Computed values

Compound  Symmetry  System  Theory  Remark  Result  measured
xenotime YPO4  I41/amd  -  evGW0  -  calculated energy gap 9.6 eV  optical gap = 8.55 eV (powder, 7 K, exciton peak in VUV luminescence excitation spectrum)
ZnSnF6  R-3  -  DFT (r2SCAN)  -  ΔHf -2.7 eV per atom  -
MgO  Fm-3m  -  r2SCAN+rVV10  -  electron effective mass 0.38 mₑ  -
Y5Pd2Te2  Cmce  -  DFT (PBEsol)  -  magnetic moment per atom 0.0 μ_B/atom  -
PrPd2Si2  I4/mmm  (102) slab  DFT (r2SCAN)  -  work function 3.6 eV  -
Sc2Ni3  Cmce  -  DFT (r2SCAN)  -  elastic shear modulus 37 GPa; Young's modulus (Y) 100 GPa  -
pyrochlore Bi2Sn2O7  Fd-3m  -  DFT (r2SCAN)  -  bulk modulus B 176 GPa  -
Na3LiTeO5  P-1  (110) slab, atoms: as cut  band alignment in G0W0 (on r2SCAN's bands)  -  quasiparticle ionisation energy (IE) from G_0W_0 7.33 eV; G0W0 electron affinity 1.69 eV  -
NiAs-type PtSn  P63/mmc  -  DFT (r2SCAN)  -  volume per atom 20 A^3/atom  volume = 19.78 Å³/atom (diffraction)
GeSiS4  I-4  Mg(i) defect  DFT (r2SCAN)  with the framework broken  binding energy of an extra magnesium atom to the host lattice 0.56 eV  -
RuTaO4  Cmmm  -  DFT (r2SCAN)  -  elastic shear modulus 84 GPa; Young's modulus (Y) 226 GPa  -
Na2HfSi2O7  P-1  ion: Na, by: vacancy, directions: 1  a search for hops corrected in HSE06 (with a learned potential, which alone relaxed some or all structures)  -  Na vacancy migration barrier along the lowest-energy path (HSE06) 0.59 eV  -
baryte (BaSO4)  -  -  hybrid DFT (HSE06)  -  calculated minimum direct band gap 8.17 eV  -
Li2Mn3I8  R-3m  -  r2SCAN+rVV10  -  bulk modulus B 22 GPa  -
Lu6WO12  R-3  element: O  DFT (PBEsol)  with PBEsol standing in  mean ¹⁷O chemical shielding σ_iso -105 ppm  -
W2Ni3Pt4  C2/m  -  DFT (r2SCAN)  -  ΔHf -0.2 eV per atom  -
YSb3Se6  R3m  -  DFT (r2SCAN)  -  ρ_calc 5.42 g cm⁻³; energy relative to the most stable decomposition products 44 meV per atom; cohesive energy per atom 3.41 eV per atom  -
Zn4Ti5SiO16  Cm  -  r2SCANh  -  ΔHf -2.7 eV per atom  -
Pt5ZnAl2  Pbam  -  DFT (r2SCAN)  -  ΔHf -0.8 eV per atom  -
Pd2AgBi  Fm-3m  -  DFT (r2SCAN)  -  magnetic moment per atom 0.0 μ_B/atom  -
SrZn7O8  Cm  -  hybrid DFT (HSE06)  -  ΔHf -1.6 eV per atom  -
FeIn31O32  I4mm  -  HSEsol  -  ρ_calc 6.10 g cm⁻³; energy relative to the most stable decomposition products 22 meV per atom  -
C6H4B2N2SeCl6  C2/c  As(Se) defect  r2SCAN+rVV10, against HSE06's band edges  -  donor transition level below the conduction band minimum 1.97 eV; acceptor transition level relative to the valence band maximum 1.67 eV; ionisation energy of the defect's deepest level with respect to the closer band edge 0.94 eV  -
Cr3VO6  R3  -  r2SCAN+U  -  elastic shear modulus 99 GPa; Young's modulus (Y) 259 GPa  -
BiSbS3  Pnma  neutral Va(Sb) defect, Sb-rich  r2SCAN+rVV10  -  energy of formation 2.6 eV  -
Tm6Fe2Tl  Immm  -  DFT (r2SCAN)  -  ρ_calc 9.99 g cm⁻³; density of states at the Fermi level 0.69 per eV per atom  -
Bi3InS6  R3m  -  r2SCAN+rVV10  -  magnetic moment per atom 0.0 μ_B/atom  -
CaRh6GeSb3  P-6m2  -  DFT (r2SCAN)  -  ΔHf -0.6 eV per atom  -
behierite (TaBO4)  -  (100) slab, against: InP  HSE06, as a correction to r2SCAN  -  HSE06-calculated ionization energy (IE) 9.02 eV; depth of the HSE06 conduction band minimum below the vacuum level 3.76 eV  -
LaMg6Ga2  P4/mmm  O(i) defect  DFT (r2SCAN)  -  binding energy of an extra oxygen atom to the host lattice 4.43 eV; change in cell volume induced by one extra oxygen atom -3.2 Å3; difference in total cell magnetic moment (with minus without one interstitial O atom) 0.00 μ_B  -
MoN2  P-6m2  B(i) defect  DFT (r2SCAN)  with the framework broken  binding energy of an extra boron atom to the host lattice -4.20 eV  -
CaLa2SnO6  R-3  (0001) surface  DFT (r2SCAN)  -  surface energy γ 1.2 J m⁻²  -